{"formula": "GaAlSb2", "sg": "P-4m2", "xc": "DFT-LDA", "computed smallest direct gap [eV]": 0.518}
{"formula": "wurtzite boron phosphide", "case": "+3% axial strain along [11-20] at fixed cross-section", "xc": "HSE06 hybrid DFT", "computed smallest direct gap [eV]": 3.266, "measured": "BP (F-43m): smallest direct gap = 4.25 eV (film, photo- and electroreflectance)"}
{"formula": "Si2GeO6", "sg": "C222", "case": "(001) in-plane biaxial strain of -2.4%, no out-of-plane cell relaxation", "xc": "DFT (PBE)", "computed smallest direct gap [eV]": 4.726}
{"formula": "Ge5SiP6", "sg": "Cm", "case": "uniaxial [100] strain of +2.4%", "xc": "DFT-LDA", "computed smallest direct gap [eV]": 0.495}
{"formula": "Ge2SiN4", "sg": "Imma", "case": "+5.4% shear strain between [001] and [100]", "xc": "HSE06 hybrid DFT", "computed smallest direct gap [eV]": 3.394}
{"formula": "pyrochlore La2Ti2O7", "sg": "Fd-3m", "case": "+1% biaxial strain in the (110) plane", "xc": "DFT-LDA", "computed smallest direct gap [eV]": 2.763, "measured": "unstrained La2Ti2O7 (P21): optical gap = 4.0 eV"}
{"formula": "Ba2TiSnO6", "sg": "Fm-3m", "case": "at 8 GPa", "xc": "DFT (PBEsol)", "computed smallest direct gap [eV]": 3.305}
{"formula": "germanium monosulfide", "sg": "Fm-3m", "xc": "DFT-LDA", "remark": "doubtful: the k-points may have missed a band edge, or a crossing of bands", "computed smallest direct gap [eV]": 0.502, "measured": "GeS (Pnma): smallest direct gap = 1.59 eV (single crystal, 295 K, photoreflectance)"}
{"formula": "Mg4ZrSiO8", "sg": "C2/m", "case": "on the lattice of Mg4ZrTiO8", "xc": "DFT (PBEsol)", "computed smallest direct gap [eV]": 3.066}
{"formula": "AlBN2", "sg": "P3m1", "xc": "HSE06 hybrid DFT", "computed smallest direct gap [eV]": 6.315}
{"formula": "ScGe2SbTe5", "sg": "P3m1", "xc": "DFT-LDA", "computed smallest direct gap [eV]": 0.450}
{"formula": "CdZn3O4", "sg": "Amm2", "case": "on the lattice of MgZn3O4", "xc": "PBE0@PBE", "computed smallest direct gap [eV]": 2.748, "measured": "CdZn3O4 (alloy, P63mc): band gap = 2.46 eV (film, near-band-edge luminescence)"}
{"formula": "Na2As2SnS6", "sg": "P-3", "xc": "HSE06@PBE", "computed smallest direct gap [eV]": 2.297}
{"formula": "SnGe5N8", "sg": "R-3m", "case": "+2% axial strain along [1-100] at fixed cross-section", "xc": "HSE06@PBE", "computed smallest direct gap [eV]": 1.931}
{"formula": "Ag3PO4", "sg": "P-43n", "xc": "DFT (PBEsol)", "remark": "doubtful: the gap is so narrow that the bands may be crossed or inverted", "computed smallest direct gap [eV]": 0.183}
{"formula": "CdMgSTe", "sg": "R3m", "case": "(10-10) plane strained biaxially by +2%", "xc": "HSE06@PBE", "computed smallest direct gap [eV]": 1.216}